{"formula": "HgZn3Se3Te", "sg": "P3m1", "xc": "HSE06", "theoretical band gap [eV]": 1.09}
{"formula": "Ge₁₃C", "sg": "I-4m2", "xc": "HSE06", "formation energy [eV/atom]": 0.21}
{"formula": "Sn₂GeSiO₈", "sg": "C2/m", "xc": "mTASK", "electron effective mass [m_e]": 0.28}
{"formula": "CoTlSi", "sg": "P21/m", "xc": "PBEsol", "bulk modulus [GPa]": 100}
{"formula": "LiAgS", "sg": "Cmme", "xc": "r²SCAN", "lattice constant a [Å]": 5.963, "lattice constant b [Å]": 6.315, "lattice constant c [Å]": 6.065, "density [g/cm³]": 4.271, "mean distance to the nearest neighbour [Å]": 2.418, "mean distance from Ag to its 2 nearest neighbours [Å]": 2.396}
{"formula": "Ta₂Nb₇", "sg": "C2/m", "xc": "PBEsol", "density of states within about 0.2 eV of the Fermi level [states/eV per atom]": 1.448}
{"formula": "NiGe", "sg": "Pmmn", "xc": "PBEsol", "density of states within about 0.2 eV of the Fermi level [states/eV per atom]": 0.323, "mean Fermi velocity [10⁵ m/s]": 5.851, "shear modulus (Hill average) [GPa]": 46.95, "Young's modulus (Hill average) [GPa]": 128.2, "Poisson's ratio (Hill average)": 0.365, "longitudinal speed of sound in a polycrystal [km/s]": 5.078}
{"formula": "SnPtS₄", "sg": "P-3m1", "xc": "AK13", "electron effective mass [m_e]": 0.63}
{"formula": "wurtzite ZnSe", "sg": "P63mc", "case": "-3% biaxial strain in the (10-10) plane", "xc": "r²SCAN", "static dielectric constant": 8.9, "observed": "unstrained ZnSe (cubic, F-43m): static permittivity = 9.1 (300 K)"}
{"formula": "Mg₂C₃", "sg": "Pnnm", "case": "-1.2% biaxial strain in the (001) plane", "xc": "r²SCAN", "lattice constant a [Å]": 5.200, "lattice constant b [Å]": 6.326, "lattice constant c [Å]": 3.756, "density [g/cm³]": 2.275, "mean distance to the nearest neighbour [Å]": 1.663, "shortest distance from C to its first shell of neighbours [Å]": 1.321, "observed": "Mg2C3 (Pnnm): a = 5.279 Å (powder X-ray diffraction, on the paper's own axes); unstrained Mg2C3 (Pnnm): density = 2.21 g/cm³ (X-ray density)"}
{"formula": "Ca₂CuO₃", "sg": "Immm", "case": "on the lattice of Sr2CuO3", "xc": "PBEsol", "density of states within about 0.2 eV of the Fermi level [states/eV per atom]": 0.129}
{"formula": "YLuV₂Se₈", "sg": "I-4", "case": "-0.75% biaxial strain in the (001) plane", "xc": "TM", "energy relative to the unstrained cell [meV/atom]": 0.726, "mean in-plane stress, positive in tension [GPa]": -0.647}
{"formula": "Mo₂P₃", "sg": "P-6m2", "case": "+1.5% biaxial strain in the (0001) plane", "xc": "PBEsol", "volume [Å³/atom]": 15.5}
{"formula": "BeCuSn2As4", "sg": "I-42m", "xc": "HSE06", "formation energy [eV/atom]": -0.10}
{"formula": "SrMg₂La", "sg": "P4/mmm", "xc": "LDA", "theoretical band gap [eV]": 0.00}
{"formula": "TeS2", "sg": "C2", "xc": "r2SCAN+D3(BJ)", "theoretical band gap [eV]": 1.35}